{"compound": "MoFe₆Co", "space_group": "P-6m2", "method": "MACE-MPA-0 (machine-learned potential)", "remark": "without LO-TO splitting", "maximum zone-center phonon frequency (no LO-TO splitting) [cm^-1]": 160}
{"compound": "ordered AlAs₀.₅Sb₀.₅", "space_group": "P3m1", "method": "WC", "remark": "without LO-TO splitting", "maximum zone-center phonon frequency (no LO-TO splitting) [cm^-1]": 356}
{"compound": "VNBr", "system": "sheet, on the lattice of NbNBr", "method": "DFT (PBEsol)", "DOS within ~0.2 eV of E_F [states/eV per atom]": 1.236, "spin polarisation near the Fermi level [%]": 99.97, "largest local spin magnetic moment μ_spin [μ_B]": 1.106}
{"compound": "Ag", "space_group": "Fm-3m", "method": "DFT (r2SCAN)", "mean Fermi velocity ⟨v_F⟩ [10⁵ m/s]": 14.64}
{"compound": "AlB₂N₃", "space_group": "C2/m", "method": "r²SCAN+rVV10", "cell length a [Å]": 13.72, "lattice parameter b [Å]": 2.661, "lattice parameter c [Å]": 8.119, "ρ [g/cm³]": 2.439, "average nearest-neighbour interatomic distance [Å]": 1.487, "β (conventional cell) [°]": 123.6}
{"compound": "RuCoNi₂Al₅", "space_group": "Pmm2", "system": "external pressure of 4 GPa", "method": "DFT (PBEsol)", "volume per atom [A^3/atom]": 14.3}
{"compound": "La₂AgZnSb₄", "space_group": "P-4m2", "method": "RPBE", "DOS within ~0.2 eV of E_F [states/eV per atom]": 0.203}
{"compound": "Cs₂ZrBr₃I₃", "space_group": "R3m", "system": "+2% (0001) biaxial strain", "method": "MACE-MPA-0 (machine-learned potential)", "volume per atom [A^3/atom]": 45.9}
{"compound": "ordered Ta₀.₂₅Nb₀.₇₅N", "space_group": "Pm", "method": "DFT (PBE)", "calculated energy gap [eV]": 0.00}
{"compound": "15R-zinc sulfide", "method": "DFT (r2SCAN)", "remark": "doubtful: it includes the strain energy of another functional's geometry", "formation energy [eV atom⁻¹]": -0.98, "lab value": "ZnS (sphalerite, F-43m): formation enthalpy -205.98 kJ/mol (298.15 K)"}
{"compound": "Sc₅Si₃", "space_group": "P6₃/mcm", "method": "DFT (PBE)", "formation energy [eV atom⁻¹]": -0.77, "lab value": "formation enthalpy -719.1 kJ/mol, or -0.9316 eV/atom (solute-solvent drop calorimetry at 1473 K)"}
{"compound": "ordered Hf₀.₅Ti₀.₅I₄", "space_group": "P2", "method": "PET-MAD-S 1.6+D3(BJ) (machine-learned potential)", "modulus of rigidity (Hill average) [GPa]": 8.23, "polycrystalline Young's modulus (Hill) [GPa]": 20.28}
{"compound": "WMo₆", "space_group": "Fmmm", "system": "+2.25% (001) biaxial strain", "method": "EAM (force field)", "strain energy E_s [meV/atom]": 21.45, "average in-plane normal stress (+ tensile, − compressive) [GPa]": 9.325}
{"compound": "Co₃Pt₂Cu₃", "space_group": "P4mm", "system": "-3% biaxial strain parallel to (001), zero out-of-plane strain", "method": "DFT (r2SCAN)", "net magnetization [μB per atom]": 0.79}
{"compound": "WSi2", "space_group": "Immm", "system": "on the lattice of TiSi2", "method": "DFT (PBE)", "remark": "without LO-TO splitting", "maximum zone-center phonon frequency (no LO-TO splitting) [cm^-1]": 347, "lab value": "WSi2 (I4/mmm): highest zone-centre phonon 450 cm⁻¹ (film, Raman scattering)"}
{"compound": "LiVNCl", "space_group": "P-6m2", "method": "PBE+D3(BJ)", "volume per atom [A^3/atom]": 11.3}
{"compound": "HgZn₅S₆", "space_group": "P3m1", "method": "PBEsol+U", "volume per atom [A^3/atom]": 19.4}
{"compound": "SnO (tin monoxide)", "system": "2D form, isotropic in-plane strain of -0.5%", "method": "DFT (LDA)", "strain energy E_s [meV/atom]": 0.324, "mean in-plane stress (σ_xx + σ_yy)/2 (negative in compression) [N/m]": -0.269}
{"compound": "Hf₂VN₃", "space_group": "I4/mmm", "method": "DFT (PBE)", "remark": "doubtful", "volume per atom [A^3/atom]": 11.1}
{"compound": "ordered Sn₀.₅Si₀.₅O₂", "space_group": "Cmmm", "system": "-0.75% (010) biaxial strain", "method": "MACE-MPA-0 (machine-learned potential)", "volume per atom [A^3/atom]": 10.1}
{"compound": "Ca2TaO4", "space_group": "Cmce", "method": "optB88-vdW", "DOS within ~0.4 eV of E_F [states/eV per atom]": 0.361}
{"compound": "rutile germanium dioxide", "space_group": "P4₂/mnm", "system": "initial symmetry Pnnm", "method": "MACE-MPA-0 (machine-learned potential)", "volume per atom [A^3/atom]": 9.7, "lab value": "volume 9.20 Å³/atom (diffraction)"}
{"compound": "Hg₄CrGaO₇", "space_group": "P6₃/mmc", "method": "DFT (r2SCAN)", "net magnetization [μB per atom]": 0.23}
{"compound": "W₃S₅Se", "space_group": "Cm", "method": "PBE+D3(BJ)", "lowest zone-center optical phonon frequency (negative if imaginary) [cm^-1]": 131.0}